Calculations on Mg3BN3 (space group P4/mmm, tetragonal) with PET-MAD-S 1.6 (machine-learned potential) yield a Voigt–Reuss–Hill shear modulus of 50.18 GPa, an E_VRH of 131.9 GPa, an elastic tensor component C11 of 275.6 GPa, an elastic tensor component C12 of 26.24 GPa, an elastic tensor component C13 of 42.76 GPa and an elastic tensor component C33 of 292.9 GPa.

Calculations on Fr2RhF5 (space group P4/mmm) (-1% biaxial strain in the (001) plane) with DFT-r2SCAN yield a net magnetic moment μ of 0.00 μB/atom.

With DFT-r2SCAN, we obtain for InGa2SbAs2 (space group Cm, monoclinic) a V/N of 26.5 Å³/atom.

Calculations on RbTe (space group Pbam, orthorhombic) with PET-OMAD-S (machine-learned potential) yield an enthalpy of formation of -0.81 eV per atom.

With DFT-r2SCAN, we obtain for ScHf3O2S2 (space group P3m1, trigonal) a ρ of 9.923 g/cm3, an average nearest-neighbor distance of 2.375 Å, a lattice parameter a of 3.198 Å, a c-axis lattice parameter of 12.78 Å and an average distance from the O site to its 6 nearest neighbors of 2.327 Å.

With r²SCAN+rVV10, we obtain for AlSiTe3 (space group C2/m, monoclinic) ((001) in-plane biaxial strain of +1.5%, no out-of-plane cell relaxation) a lowest ω_opt(Γ) (< 0 if imaginary) of 65.75 cm-1.

Calculations on ordered Sn0.25Si0.75O2 (space group Cmmm, orthorhombic) with DD-r²SCANH yield a calculated bandgap of 6.97 eV.

With DFT-HSE06, we obtain for Cu3VS3Se (space group R3m, rhombohedral) a calculated minimum direct band gap of 2.318 eV.

Calculations on Lu2Si2O7 (space group C2/m, monoclinic) with sX-LDA yield a calculated bandgap of 6.23 eV. In the lab, it shows an optical gap of 7.15 eV (10 K, exciton peak in synchrotron VUV luminescence excitation).

With HISS, we obtain for Rb3LuCl6 (space group R-3) a V/N of 35.0 Å³/atom.

With HISS, we obtain for HgZn2TeSe2 (space group Imm2, orthorhombic) a V/N of 26.4 Å³/atom.

Calculations on CrCuSe4 (space group P2/m, monoclinic) with DFT-r2SCAN yield a N(E) within ~0.4 eV of E_F of 0.236 states/eV per atom, a highest Gamma-point phonon wavenumber of the calculated cell of 279.2 cm-1 and a largest local magnetic moment (spin contribution) of 2.926 μB.

With r²SCAN+D3(BJ), we obtain for La4AsPI4 (space group C2/m, monoclinic) (lattice fixed to that of La4AsPBr4) a N(E) within ~0.2 eV of E_F of 0.336 states/eV per atom.

Calculations on Zn3PtSn8 (space group Pm-3m, cubic) with DFT-r2SCAN (remark: without LO-TO splitting) yield a highest Γ-point phonon frequency of 148 cm-1.

Calculations on Ba3Ti2O7 (space group I4/mmm, tetragonal) with DFT-HSE06 yield a V/N of 14.1 Å³/atom.

Calculations on BaAs3 (space group C2/m) (+0.8% biaxial strain in the (001) plane) with DFT-r2SCAN yield a longest Ba–X distance (X = first-shell neighbor) of 3.796 Å and an out-of-plane strain normal to (001) of -0.644 %.

Calculations on Ba2HfSe4 (space group I4/mmm, tetragonal) ((001) plane strained biaxially by +0.5%) with DFT-HSE06 yield a calculated bandgap of 1.17 eV.

Calculations on AgGaTe2 (space group P3m1, trigonal) with rVV10 yield a lowest ω_opt(Γ) (< 0 if imaginary) of -31.82 cm-1.

Calculations on ZrTiSnS6 (space group P3m1, trigonal) (uniaxial [11-20] strain of +2%, laterally clamped) with PET-OMAD-S+D3(BJ) (machine-learned potential) yield an energy relative to the unstrained structure of 3.388 meV per atom and a tension-positive uniaxial stress of 2.703 GPa.

With r²SCAN+rVV10, we obtain for TaRuAgCu (space group Pmmm, orthorhombic) a N(E) within ~0.2 eV of E_F of 0.703 states/eV per atom and a mean carrier speed at the Fermi energy of 3.428 10⁵ m/s.

Calculations on MgWCl6 (space group R-3, rhombohedral) with DFT-PBEsol yield an enthalpy of formation of -1.13 eV per atom.

Calculations on GaAl3PSb3 (space group Pm) with PET-OMAD-S (machine-learned potential) yield an enthalpy of formation of -0.19 eV per atom.

With OFR2, we obtain for ordered Ca2Se0.5S2.5 (space group Cm, monoclinic) (remark: doubtful) an electron effective mass m* of 0.34 m0.

Calculations on Ag2AlGaS3Te (space group P1) with DFT-PBEsol yield a polycrystalline longitudinal elastic wave velocity v_l of 4.202 km s⁻¹, a transverse acoustic velocity v_T in polycrystalline form of 1.969 km s⁻¹ and an elastic Debye temperature θ_D of 232.8 K.